LiH2As3O9 (P21/c): calculated and measured properties

Volume
- calculated, DFT-r2SCAN: 12.27 Å³/atom
- expt.: 12.15 Å³/atom (293 K, diffraction)